Computed values

With PET-OMAD-S (machine-learned potential), we obtain for WRu4NiAl2 (R-3m) (-2.4% isotropic strain within the (10-10) plane) a volume of 12.9 Å³ per atom.

With HSE06+D3(BJ), we obtain for TaW2S2Se4 (P3m1) (at 2 GPa) a volume of 18.7 Å³ per atom.

Calculations on C5H8F4N2O (C2/c) (-0.75% isotropic strain within the (001) plane) with rVV10 yield a volume of 8.6 Å³ per atom. Experimentally, unstrained C5H8F4N2O (C2/c) has a volume of 9.04 Å³/atom (93 K, diffraction).

With r2SCAN, we obtain for Hf2Zr2TiO10 (R3m) a volume of 10.5 Å³ per atom.